DFT results

At the r2SCAN+D3(BJ) level, Ga3N2P [I-4m2] shows a calculated band gap of 0.2 eV.

In the lab, unstrained BeGeN2 (Pmc21) shows a band gap of 4.9 eV (powder, diffuse reflectance). According to DFT-r2SCAN, BeGeN2 [I-42d] (+0.8% biaxial strain in the (100) plane) has a calculated band gap of 3.7 eV.